Computed values

| formula | symmetry | system | method | remark | effective mass of electrons [m₀] | measured |
|---|---|---|---|---|---|---|
| Ga4InSb5 | Cm, No. 8 | - | r2SCAN | doubtful: the gap is so narrow that the bands may be inverted | 0.02 | - |
| Ti2SrCaO6 | Amm2, No. 38 | (001) in-plane biaxial strain of -3%, no out-of-plane cell relaxation | PBEsol | - | 0.55 | - |
| galena (lead sulfide) | Fm-3m, No. 225 | at a pressure of 3 GPa | PBE | doubtful: the gap is so narrow that the bands may be inverted | 0.13 | PbS (Fm-3m) at ambient pressure: electron mass 0.1 m_e |
| cubic strontium stannate | - | - | PBEsol | - | 0.20 | - |
| AlGaBN3 | C222_1, No. 20 | - | PBE | - | 0.38 | - |
| Sn3HfS2Se6 | P3m1, No. 156 | (0001) plane strained biaxially by +1.6% | PBE+D3(BJ) | - | 0.42 | - |
| GeSnSi4N8 | P1, No. 1 | uniaxially strained by +1.2% along [100] | GFN1-xTB (tight binding) | - | 0.76 | - |
| Al3YLa2O9 | P-3m1, No. 164 | uniaxially strained by +0.8% along [11-20] | r²SCAN+D3(BJ)-ATM | - | 0.53 | - |
| WGePbO6 | P2 | at 2 GPa | PBE | doubtful | 2.39 | - |
| GeSn2N4 | Pm, No. 6 | - | PBEsol | - | 0.14 | - |
| GaIn2ScO6 | R-3, No. 148 | R-3 configuration, 100% heteroatomic pairs | PBE | - | 0.25 | - |
| cotunnite-type SnCl2 | Pnma | +1.5% biaxial strain in the (100) plane | vdW-DF | doubtful | 0.96 | - |
| Al7As4Sb3 | R3m | -0.5% biaxial strain in the (0001) plane | LDA | doubtful | 0.35 | - |
| Zr2HfSiO8 | C222, No. 21 | - | PBEsol | - | 0.84 | - |
| BST50 | Cm, No. 8 | - | PBE | - | 1.16 | - |
| AlGaB2N4 | Cm, No. 8 | - | TPSS | - | 0.61 | - |
| Ti2Si3C5 | P3m1, No. 156 | - | PBEsol | doubtful | 0.91 | - |
| ZnMg3Se4 | R-3m, No. 166 | - | PBEsol | - | 0.26 | - |
| BaSrHfTiO6 | P4/nmm | - | PBE | doubtful | 0.69 | - |
| AlSc2InN4 | P-4m2, No. 115 | uniaxially strained by -1.5% along [100] | PBE | - | 0.31 | - |
| Mg2Cd4ZnSe7 | R3m | - | PBEsol | - | 0.09 | - |
| BiTeCl | P63mc | +1.5% uniaxial strain along [0001], other dimensions held | r²SCAN+SOC | - | 0.51 | BiTeCl (P63mc): electron mass 0.191 m_e (doped, in the basal plane, Shubnikov-de Haas oscillations) |
| Cu3KO2 | R-3m, No. 166 | - | r²SCAN+D4 | - | 1.17 | - |
| HfGeSi2O8 | P2, No. 3 | keeping the HfSnSi2O8 lattice | r2SCAN | - | 0.49 | - |
| SnBi2PbO6 | R32, No. 155 | - | PBEsol | - | 1.37 | - |
| brownmillerite barium indate | - | uniaxially strained by -2% along [100] | PBEsol | - | 0.26 | - |
| Mo4Se4TeS3 | Cm, No. 8 | uniaxially strained by +2% along [100] | GFN1-xTB (tight binding) | - | 0.93 | - |
| AlScLa2O6 | P4/mmm, No. 123 | at a pressure of 4 GPa | r2SCAN | - | 0.59 | - |
| chalcopyrite-type LiPN2 | - | - | r2SCAN | - | 0.45 | - |
| AlN | F-43m | - | PBE | - | 0.37 | - |
| Al3As2Sb | C222_1, No. 20 | - | r2SCAN | doubtful | 0.32 | - |
| ScBiAl2O6 | R3 | +1.6% uniaxial strain along [0001], other dimensions held | PBE | - | 0.69 | - |